{"formula": "CdI2-type palladium ditelluride", "case": "P = 6 GPa", "measured": "PdTe2 (P-3m1) at ambient pressure: volume = 23.90 Å³/atom (113 K, diffraction)", "xc": "revTPSS", "cell volume per atom [Å³/atom]": 22}
{"formula": "GeBiSb3Te7", "sg": "P3m1", "case": "(11-20) biaxial strain, ε = -3%", "xc": "rev-vdW-DF2", "cell volume per atom [Å³/atom]": 31}
{"formula": "AlSc2Ga3N6", "sg": "P3m1", "case": "uniaxial [0001] strain of +1%", "xc": "MACE-MPA-0 (machine-learned potential)", "cell volume per atom [Å³/atom]": 10}
{"formula": "cristobalite silicon(IV) oxide", "sg": "P41212", "case": "(110) biaxial strain, ε = +3%", "measured": "unstrained SiO2 (P41212): volume = 14.40 Å³/atom (338 K, diffraction)", "xc": "DFT (LDA)", "cell volume per atom [Å³/atom]": 15}
{"formula": "Nb4AsP3", "sg": "C2", "case": "(001) biaxial strain, ε = +0.8%", "xc": "PET-OMat-S (machine-learned potential)", "cell volume per atom [Å³/atom]": 17}
{"formula": "TiSiC2", "sg": "Ima2", "xc": "DFT-PBEsol", "cell volume per atom [Å³/atom]": 12}
{"formula": "WMoO6", "sg": "Cmcm", "case": "-4.5% biaxial strain in the (001) plane", "xc": "DFT-PBE", "cell volume per atom [Å³/atom]": 13}
{"formula": "Cd2SeTe", "sg": "P-4m2", "case": "(001) biaxial strain, ε = -1.6%", "xc": "bond-order (force field)", "cell volume per atom [Å³/atom]": 30}